Calculated properties

WSiO$_{4}$ (Cc, monoclinic)
functional: r²SCAN+U
average volume per atom: 10.6 A^3/atom

Cd-Sn compound Cd$_{4}$Sn$_{3}$ (R-3m, rhombohedral)
functional: r2SCAN
average volume per atom: 25.0 A^3/atom

ScGeSe (P4/nmm, tetragonal)
functional: PBEsol
average volume per atom: 18.9 A^3/atom

BeZrBC (P-3m1, trigonal)
functional: r2SCAN
average volume per atom: 9.8 A^3/atom

Hf2Al4C5 (R-3m)
functional: r²SCAN+D4
average volume per atom: 11.7 A^3/atom

CsInTeO$_{3}$BrCl (P-1, triclinic)
functional: HSE06
average volume per atom: 26.0 A^3/atom

MoSiSe$_{4}$ (P-3m1, trigonal)
functional: vdW-DF-cx
average volume per atom: 20.7 A^3/atom

Al3B8 (Fmmm)
functional: PBEsol
average volume per atom: 8.8 A^3/atom

Co$_{5}$Ta$_{2}$Ti$_{3}$Li$_{3}$Ge$_{5}$ (C2, monoclinic)
functional: r²SCAN+rVV10
average volume per atom: 13.0 A^3/atom

BiTeF (R-3m, rhombohedral)
functional: r2SCAN
average volume per atom: 26.5 A^3/atom

Cs2HgGeSe4 (C2/c)
functional: r²SCAN+rVV10
average volume per atom: 33.9 A^3/atom

GeSe (Cmcm, orthorhombic)
functional: rev-vdW-DF2
average volume per atom: 22.7 A^3/atom
experiment: GeSe (Pnma): volume = 22.91 Å³/atom (diffraction)

MgGe$_{4}$Te$_{5}$ (R-3m, rhombohedral)
functional: r²SCAN+rVV10
average volume per atom: 26.3 A^3/atom

samarium nickel phosphide SmNiP (P6$_{3}$/mmc, hexagonal)
functional: r2SCAN
average volume per atom: 17.7 A^3/atom

PtC (Fm-3m)
functional: r2SCAN
average volume per atom: 11.0 A^3/atom

copper niobium molybdenum oxide CuNbMoO$_{6}$ (Cm, monoclinic)
functional: r2SCAN
average volume per atom: 12.1 A^3/atom

lithium rhenium oxide LiReO$_{4}$ (I4$_{1}$/a, tetragonal)
functional: r²SCANh
average volume per atom: 12.8 A^3/atom
experiment: LiReO4 (P-1): volume = 14.47 Å³/atom (diffraction)

AlScCO (R-3m, rhombohedral)
functional: HSE06
average volume per atom: 11.6 A^3/atom
experiment: volume = 11.55 Å³/atom (293 K, diffraction)

Ag-Ga compound AgGa$_{3}$ (Pmm2, orthorhombic)
functional: r²SCAN+rVV10
average volume per atom: 17.6 A^3/atom

MgCdZnAs2 (I41/acd)
functional: r²SCAN+rVV10
average volume per atom: 22.8 A^3/atom

gallium aluminum arsenide GaAl$_{3}$As$_{4}$ (P-43m, cubic)
functional: HSE06
average volume per atom: 22.9 A^3/atom

Zn$_{2}$TeS (I-42d, tetragonal)
functional: r2SCAN
average volume per atom: 23.7 A^3/atom

Ta$_{6}$Ba$_{3}$Si$_{4}$O$_{26}$ (P-62m, hexagonal)
functional: r2SCAN
average volume per atom: 14.0 A^3/atom
experiment: volume = 13.98 Å³/atom (diffraction)

Cd2AsP (P21/c)
functional: r²SCAN+rVV10
average volume per atom: 22.4 A^3/atom

lithium magnesium boride LiMg$_{5}$B$_{12}$ (P6/mmm, hexagonal)
functional: r2SCAN
average volume per atom: 9.4 A^3/atom

lithium lanthanum oxide LiLa$_{2}$O$_{3}$ (Immm, orthorhombic)
functional: r2SCAN
average volume per atom: 14.4 A^3/atom

cubic Mn$_{7}$CdO$_{12}$
functional: r²SCAN+U
average volume per atom: 10.1 A^3/atom

hafnium tantalum carbide HfTaC$_{2}$ (P4/mmm, tetragonal)
functional: r2SCAN
average volume per atom: 11.7 A^3/atom

niobium vanadium oxide Nb$_{2}$V$_{4}$O$_{9}$ (Pbcn, orthorhombic)
functional: r²SCAN+U
average volume per atom: 11.1 A^3/atom

barium gold oxide BaAu$_{2}$O$_{4}$ (I4$_{1}$/a, tetragonal)
functional: r2SCAN
average volume per atom: 15.4 A^3/atom
experiment: volume = 15.14 Å³/atom (diffraction)

copper zinc platinum oxide Cu$_{5}$ZnPt$_{2}$O$_{8}$ (Cmmm, orthorhombic)
functional: r²SCAN+U
average volume per atom: 11.5 A^3/atom

CsPaO3 (R-3)
functional: HSE06
average volume per atom: 22.0 A^3/atom